Simulation summary

With GFN1-xTB (tight binding), we obtain for Ga3AlAs4 [I-42m] (+1% biaxial strain in the (100) plane) (remark: without LO-TO splitting) an ω_max(Γ) of 317 cm-1.
With CHGNet 0.3.0 (machine-learned potential), we obtain for CuPt-ordered GaAlAs2 [R3m] (+3% uniaxial strain along [0001]) (remark: without LO-TO splitting) an ω_max(Γ) of 214 cm-1.
With SevenNet-l3i5 (machine-learned potential), we obtain for Cd1 S2 Zn1 [P3m1, #156] (remark: without LO-TO splitting) an ω_max(Γ) of 306 cm-1.
Calculations on 2H-SiC [P6₃mc, #186] with DFT-LDA (remark: without LO-TO splitting) yield an ω_max(Γ) of 847 cm-1. As measured, SiC (3C (zinc blende), F-43m) has a highest zone-centre phonon of 797.5 cm⁻¹ (292 K, FTIR reflectance).
Calculations on AlB2N3 [Fmm2] with r2SCAN+rVV10 (remark: without LO-TO splitting) yield an ω_max(Γ) of 1220 cm-1.
Calculations on Al2 Pt1 Rh1 [P4/mmm, #123] with SevenNet-l3i5 (machine-learned potential) (remark: without LO-TO splitting) yield an ω_max(Γ) of 382 cm-1.
With GGA-PBEsol, we obtain for rocksalt ZnO (ε_biax = +1% in the (001) plane) (remark: without LO-TO splitting) an ω_max(Γ) of 278 cm-1. When unstrained ZnO (P63mc) is measured, the highest zone-centre phonon is 551.7 cm⁻¹ (single crystal, 10 K, inelastic neutron scattering).
With r²SCAN, we obtain for hcp Sc [P6₃/mmc, #194] (ε_biax = +2.25% in the (101̄0) plane) (remark: without LO-TO splitting) an ω_max(Γ) of 217 cm-1. In the lab, unstrained Sc (P63/mmc) shows a highest zone-centre phonon of 230.5 cm⁻¹ (inelastic neutron scattering).
Calculations on InAlPSb [P3m1] with GGA-PBE (remark: without LO-TO splitting) yield an ω_max(Γ) of 392 cm-1.
With DFT-LDA, we obtain for Al1 Ga1 O3 [R32, #155] (same cell size and shape as InAlO₃) (remark: without LO-TO splitting) an ω_max(Γ) of 574 cm-1.
With GGA-PBEsol, we obtain for GaAlNP [P3m1] (remark: without LO-TO splitting) an ω_max(Γ) of 543 cm-1.
With GGA-PBE, we obtain for B2 AuZn [Pm-3m] (+2% biaxial strain in the (001) plane) (remark: without LO-TO splitting) an ω_max(Γ) of 131 cm-1.
Calculations on Cu1 P2 [P2₁/c, #14] (uniaxial [010] strain of +2.4%) with r²SCAN (remark: without LO-TO splitting) yield an ω_max(Γ) of 485 cm-1. In experiments on Cu1 P2 (monoclinic, P21/c), the highest zone-centre phonon is 496 cm⁻¹ (film, 300 K, Raman).
With GGA-PBEsol, we obtain for Cd5 Mg1 S3 Se3 [P3m1, #156] (remark: without LO-TO splitting) an ω_max(Γ) of 360 cm-1.
With r2SCAN+D3(BJ), we obtain for chalcopyrite CuGaSe₂ (remark: without LO-TO splitting) an ω_max(Γ) of 251 cm-1. Measurements on it find a highest zone-centre phonon of 257 cm⁻¹ (polarised infrared reflectivity).
With GFN1-xTB (tight binding), we obtain for As2 In3 P1 [Imm2, #44] (remark: without LO-TO splitting) an ω_max(Γ) of 326 cm-1.
With SevenNet-l3i5 (machine-learned potential), we obtain for Hf1 Nb1 O8 Zr2 [P4̄m2, #115] (remark: without LO-TO splitting) an ω_max(Γ) of 629 cm-1.
With GGA-PBE, we obtain for C2 Ge1 Si1 [R3m, #160] (remark: without LO-TO splitting) an ω_max(Γ) of 897 cm-1.
Calculations on Mg1 Mn1 Se1 Te1 [Pmm2, #25] with GGA-PBEsol (remark: not the ground state; without LO-TO splitting) yield an ω_max(Γ) of 267 cm-1.
Calculations on Hf4 N5 Zr1 [I4/m, #87] with MACE-MPA-0 (machine-learned potential) (remark: without LO-TO splitting) yield an ω_max(Γ) of 486 cm-1.
With GGA-PBE, we obtain for B1 YS (remark: without LO-TO splitting) an ω_max(Γ) of 282 cm-1.
With PET-OMat-S (machine-learned potential), we obtain for Mn2 Si1 Sn1 [P6̄m2, #187] (remark: without LO-TO splitting) an ω_max(Γ) of 356 cm-1.
Calculations on In1 N6 Sc2 Y3 [P2/m, #10] with GGA-PBEsol (remark: without LO-TO splitting) yield an ω_max(Γ) of 617 cm-1.
With PET-MAD-S 1.6 (machine-learned potential), we obtain for C1 Ge3 Pb1 Si3 [Cm, #8] (remark: without LO-TO splitting) an ω_max(Γ) of 720 cm-1.
With GGA-PBE, we obtain for cubic ZrO₂ (remark: without LO-TO splitting) an ω_max(Γ) of 548 cm-1. In the lab, ZrO2 (monoclinic, P21/c) shows a highest zone-centre phonon of 753 cm⁻¹ (powder, Raman spectroscopy).
Calculations on rutile TiO₂ [P4₂/mnm, #136] (ε_biax = -1.5% in the (001) plane) with Buckingham (force field) (remark: without LO-TO splitting) yield an ω_max(Γ) of 915 cm-1. Experiment gives unstrained TiO2 (rutile, P42/mnm) a highest zone-centre phonon of 826 cm⁻¹ (single crystal, B2g mode).
With GGA-PBE, we obtain for a sheet of Bi2 Ge1 Te4 (remark: without LO-TO splitting) an ω_max(Γ) of 148 cm-1.
Calculations on Cs1 F6 Sb1 [R3̄, #148] with SevenNet-l3i5 (machine-learned potential) (remark: without LO-TO splitting) yield an ω_max(Γ) of 607 cm-1.
Calculations on Al2 Co3 Cu3 [R3̄m, #166] with PET-OMat-S (machine-learned potential) (remark: without LO-TO splitting) yield an ω_max(Γ) of 320 cm-1.
With r²SCAN, we obtain for K2IBr [P4/mmm] (remark: without LO-TO splitting) an ω_max(Γ) of 139 cm-1.
Calculations on Ni1 Pt1 Si2 [Pmc2₁, #26] with r²SCAN (remark: without LO-TO splitting) yield an ω_max(Γ) of 410 cm-1.
With MACE-MPA-0 (machine-learned potential), we obtain for Cu1 Fe1 Hf2 O6 [R3, #146] (remark: without LO-TO splitting) an ω_max(Γ) of 602 cm-1.